DFT results

SevenNet-l3i5 (machine-learned potential) run on cubic RbPbI3 [Pm-3m] finished: shear modulus (Hill average) = 6.42 GPa, Young's modulus (Hill average) = 17.52 GPa, elastic constant C11 = 45.02 GPa, elastic constant C12 = 9.88 GPa, elastic constant C44 = 2.76 GPa, Poisson's ratio (Hill average) = 0.365
PET-OMat-S (machine-learned potential) run on molybdenum(IV) selenide (MoSe2), 2D form finished: lowest optical phonon at the zone centre (negative if imaginary) = 161.7 cm⁻¹
r2SCAN run on Y2ScInN4 [P2/m], -2.4% biaxial strain in the (001) plane, other dimensions held finished: mean electron mass = 0.30 electron masses
PBEsol run on manganese diboride (MnB2) [P6/mmm], pressurized to 15 GPa finished: volume = 7.0 Å³ per atom [measured: MnB2 (P6/mmm) at ambient pressure: volume = 7.92 Å³/atom (diffraction)]
PET-OMAD-S (machine-learned potential) run on beta-trimagnesium diarsenide [P-3m1] finished: shear modulus (Hill average) = 24.47 GPa, Young's modulus (Hill average) = 63.78 GPa, elastic constant C11 = 97.08 GPa, elastic constant C12 = 45.05 GPa, elastic constant C13 = 29.98 GPa, elastic constant C33 = 85.99 GPa
PET-MAD-S 1.6 (machine-learned potential) run on Hf5C2N3 [R-3m] finished: energy of formation = -1.66 eV per atom
PBE run on Sm2Co7AsP3 [Pmn21] finished: energy of formation = -0.76 eV per atom
PBE run on titanium orthosilicate (TiSiO4) [P2] (remark: doubtful: it includes the strain energy of another functional's geometry) finished: energy of formation = -2.91 eV per atom
MACE-MPA-0 (machine-learned potential) run on K2La2Sb2O [Imm2] finished: energy of formation = -1.35 eV per atom
LDA+U run on CsLiMoSe4 [F-43m] finished: lowest optical phonon at the zone centre (negative if imaginary) = -45.56 cm⁻¹
PBE run on Hf2S2SeTe [P3m1] finished: density of states within about 0.2 eV of the Fermi level = 0.309 states/eV per atom
SevenNet-0 (machine-learned potential) run on Ba2NbZrO6 [P4/mmm] finished: lowest optical phonon at the zone centre (negative if imaginary) = 72.66 cm⁻¹
r2SCAN run on tungsten monophosphide (WP) [F-43m] finished: energy of formation = 0.56 eV per atom
r2SCAN run on rock salt lanthanum monotelluride finished: density of states within about 0.2 eV of the Fermi level = 0.684 states/eV per atom, mean Fermi velocity = 6.593 10⁵ m/s
r2SCAN run on Li4Mg2PbSn [R-3m], uniaxial strain ε = +3% along [0001] finished: volume = 19.5 Å³ per atom
PBE run on HfTiZr2O8 [I-42m], +0.75% isotropic strain within the (110) plane finished: computed smallest direct gap = 3.523 eV